We ran PBEsol+DMFT on PtNi2Si4 [R-3m] and found that its largest local d moment surviving at long times in the paramagnet is 0.000 μ_B, its largest instantaneous d-electron local moment is 0.970 μ_B and its QP mass enhancement is 1.043.
When a sheet of boron monoselenide (BSe) [R-3m] (4 monolayers) is calculated with r2SCAN+D3(BJ), the E_vac − E_CBM is 2.9 eV.
When zero-dimensional perovskite Cs4PbBr6 [R-3c] is calculated with DD-RSH-CAM, the calculated largest energy gap near the Fermi level is 6.291 eV and the calculated energy separation between the highest filled and lowest empty states is 6.291 eV. As measured, it has an optical gap of 3.6 eV (powder, 295 K, diffuse reflectance).
When the (100) facet of K2CdSbH [P21/m] (7.1-Å-thick slab) is calculated with LAK, the IP is 2.0 eV.
When ordered Zn0.75Hg0.25S [P63mc] is calculated with HSE12s (remark: doubtful: it includes the strain energy of another functional's geometry), the alloy formation enthalpy from the P63mc parent compounds ZnS and HgS is 8.781 meV atom⁻¹.
When a neutral Bi vacancy in SrInBi2 [P4/mmm] (32-atom cell, from the pure elements) is calculated with PET-OMAD-S (machine-learned potential), the energy of formation is 0.9 eV.
When the (100) facet of TaIrO4 [C2/m] (11.9-Å-thick slab) is calculated with MS0, the IP is 6.3 eV.
When the (110) facet of RhNiAl2 [Fm-3m] (4.1-Å-thick slab) is calculated with r²SCAN, the vacuum work function is 4.8 eV.
When a Ga-on-Zn substitution (Ga(Zn)) in LaZnC [C2/m] (substitution level 1/8) is calculated with r²SCAN, the D(E) averaged from about 0.4 eV below to about 0.4 eV above EF is 0.617 states/eV per atom.
We ran HSE on a (010) film of Y2Ni2Sn (~11 Å thick, outermost Ni replaced by Pt) and found that its calculated Eg is 0.0 eV.
When the (11-20) facet of ordered In0.2Ga0.2Al0.6Sb [R3m] (6.6-Å-thick slab) is calculated with HSE, the IP is 5.2 eV.
When a neutral V vacancy in Y2VIr3 [R-3m] (24-atom cell) is calculated with r²SCAN, the D(E) averaged from about 0.4 eV below to about 0.4 eV above EF is 0.535 states/eV per atom.
We ran r²SCAN on a Pd-on-Cu substitution (Pd(Cu)) in VCuGa2 [P4/mmm] (substitution level 1/8) and found that its lattice parameter along the a axis is 3.863 angstrom, its lattice constant c is 3.608 angstrom, its average distance from the dopant site to its 12 nearest neighbors is 2.698 angstrom and its ΔV/V (per-atom volumes) is 0.934 %.
We ran r2SCAN0 on a vanadium-on-Ga substitution in InGaO3 II (substitution level 1/6) and found that its calculated energy separation between the highest filled and lowest empty states is 3.135 eV, its M_tot per cell is 2 μ_B and its largest local spin magnetic moment μ_spin is 1.629 μ_B.
We ran GGA-PBEsol on a neutral Sc vacancy in ScTi3As2 [I4mm] (30-atom cell, from the pure elements) and found that its energy of formation is 3.5 eV.
We ran HSE on a Lu-on-Mg substitution (Lu(Mg)) in chalcopyrite magnesium silicon arsenide (substitution level 1/16) and found that its calculated energy separation between the highest filled and lowest empty states is 0.000 eV.
When a Fe-on-Ge substitution (Fe(Ge)) in alpha-germanium monotelluride [R3m] (12.5% Fe substitution) is calculated with LDA+U (remark: doubtful: the run may have ended in a false, metastable or unconverged electronic or spin state), the M_tot per cell is 0.000 μ_B and the largest local spin magnetic moment μ_spin is 0.000 μ_B.
We ran r2SCAN50 on m-lanthanum niobate and found that its calculated largest energy gap near the Fermi level is 8.720 eV and its calculated energy separation between the highest filled and lowest empty states is 8.720 eV. Experimentally, it has a band gap of 4.35 eV (monoclinic fergusonite, powder, UV-vis diffuse reflectance).
When WRu3Si2 [P4/mmm] is calculated with PET-OMat-S (machine-learned potential), the Hill shear modulus is 124.7 GPa, the aggregate Young's modulus Y (VRH) is 323.3 GPa, the C11 is 483.9 GPa, the C12 is 124.2 GPa, the C13 is 186.0 GPa and the C33 is 421.3 GPa.
We ran ωB97X on a neutral vacancy on the Se sublattice (V(Se)) (next to 4 Zn) in ordered Hg0.25Zn0.75S0.75Se0.25 [R3m] (simulation box of 48 atoms) and found that its calculated largest energy gap near the Fermi level is 6.207 eV and its calculated energy separation between the highest filled and lowest empty states is 6.207 eV.
We ran r²SCAN on V4Cr [R-3m] and found that its lattice parameter along the a axis is 4.152 angstrom, its lattice constant c is 12.87 angstrom, its mass density is 6.635 g/cm3, its mean nearest-neighbour distance is 2.512 angstrom and its minimum interatomic distance is 2.500 angstrom.
When ordered PtSe1.2Te0.8 [P-1] is calculated with HSE, the D(E) averaged from about 0.4 eV below to about 0.4 eV above EF is 0.226 states/eV per atom.
When Fe13Co2Ir [P4/mmm] is calculated with r²SCAN, the mass density is 9.090 g/cm3, the mean nearest-neighbour distance is 2.470 angstrom, the lattice parameter along the a axis is 5.742 angstrom, the lattice constant c is 5.740 angstrom, the mean Ir–neighbor distance (8 nearest neighbors) is 2.519 angstrom and the mean Co–neighbor distance (8 nearest neighbors) is 2.486 angstrom.
When Li4H16As3PC4O12 [P1] is calculated with MACE-MPA-0+D3(BJ) (machine-learned potential), the volume per atom is 11 Å^3/atom.